[DFT-PBEsol] RhLiSi₂ [P2₁/m, monoclinic]: average Li-site bond length (13 nearest neighbors) = 2.839 Å
[PBEsol+DMFT] Sn₂NbS₅Se [P3m1, trigonal]: largest screened d-shell local moment in the paramagnetic phase = 0.243 μ_B, maximum instantaneous local moment of a d shell = 1.700 μ_B, quasiparticle mass renormalization = 1.173
[DFT-PBEsol] BaCrS2 [P4/nmm], -1.5% biaxial strain in the (001) plane: strain-induced change in total energy = 5.742 meV/atom, average of the two in-plane principal stresses (tension taken as positive) = -2.611 GPa
[PET-OMat-S+D3(BJ) (machine-learned potential)] AsSeBr [P3m1, trigonal]: enthalpy of formation = -0.40 eV/atom
[DFT (r2SCAN)] ReRh₃As₄ [Pm, monoclinic]: average Re-site bond length (6 nearest neighbors) = 2.536 Å
[HISS] Co₅Cu [Cmmm, orthorhombic]: net magnetic moment μ = 1.64 μB per atom
[DFT (r2SCAN)] Ga₄Sc₅ [C2/m, monoclinic]: bulk modulus B_0 = 56 GPa
[DFT-PBEsol] Sn2Ge2As3P [C2]: D(E) averaged from about 0.2 eV below to about 0.2 eV above E_F = 0.309 states/eV per atom
[HSE06@PBE] SrKCO₃F [P6̄m2, hexagonal], -3% biaxial strain parallel to (0001): calculated band gap = 6.09 eV; vs expt.: unstrained SrKCO3F (P-6m2): optical gap 6.36 eV (single crystal, UV transmission cut-off wavelength)
[DFT (r2SCAN)] In₄Co [Im3̄m, cubic]: D(E) averaged from about 0.2 eV below to about 0.2 eV above E_F = 0.488 states/eV per atom, spin polarization near the Fermi level = -5.14 %, maximum spin magnetic moment on a single atom = 1.315 μ_B
[r2SCAN+rVV10] Fe₇Pd₃ [C2/m, monoclinic], non-spin-polarized (remark: doubtful: it includes the strain energy of another functional's geometry): E − E_FM (reference started ferromagnetic) = 1092 meV per Fe atom
[rigid-ion Morse (force field)] B1 CaO, -3.6% biaxial strain parallel to (110): strain-induced change in total energy = 26.70 meV/atom, average of the two in-plane principal stresses (tension taken as positive) = -9.252 GPa